According to DFT-r2SCAN, L11 PtPd has a mean atomic volume of 15.1 Å^3/atom.
At the DFT-r2SCAN level, CaPbHf2O6 (Imm2) shows a mean atomic volume of 13.4 Å^3/atom.
According to DFT-PBEsol, Hf2VMoGa2 (P-4m2, #115) has a mean atomic volume of 16.6 Å^3/atom.
At the DFT (LDA) level, WMo2Se2Te4 (P-6m2, #187) ((0001) biaxial strain, ε = -4.5%) shows a mean atomic volume of 21.6 Å^3/atom.
At the PET-OMat-S (machine-learned potential) level, BaFe2PAs (I4mm, #107) (+1.5% strain applied along the [100] axis) shows a mean atomic volume of 19.3 Å^3/atom.
At the DFT-r2SCAN level, TaCu5 (Cmmm, #65) shows a mean atomic volume of 12.7 Å^3/atom.
At the rSCAN level, Ti2RuSi2 (C2/m, #12) shows a mean atomic volume of 14.7 Å^3/atom.
According to rVV10, ZrAs2O6F2 (P-3m1, #164) has a mean atomic volume of 15.0 Å^3/atom.
According to DFT-r2SCAN, InB2As3 (Imm2, #44) has a mean atomic volume of 17.7 Å^3/atom.
At the HSE06+D3(BJ) level, Al4Te3S (Cm) shows a mean atomic volume of 27.4 Å^3/atom.
At the optB88-vdW level, SiCN2 (Pmn21, #31) shows a mean atomic volume of 9.1 Å^3/atom.
At the HSE06+D3(BJ) level, InAlO3 (Cmc21, #36) shows a mean atomic volume of 11.9 Å^3/atom.
At the DFT-PBEsol level, VFe3Se4 (P-43m, #215) shows a mean atomic volume of 20.2 Å^3/atom.
According to rev-vdW-DF2, FeBe3 (P4/mmm, #123) (-0.8% strain applied along the [110] axis) (remark: not the ground state) has a mean atomic volume of 8.3 Å^3/atom.
Measurements on unstrained Mg2SiO4 (Pnma) find a volume of 10.34 Å³/atom (diffraction). According to DFT-r2SCAN, Mg2SiO4 (P-3m1, #164) (+2.4% strain applied along the [1-100] axis) has a mean atomic volume of 10.5 Å^3/atom.
At the DFT-PBEsol level, BaAg2GeSi (Fmm2) shows a mean atomic volume of 21.5 Å^3/atom.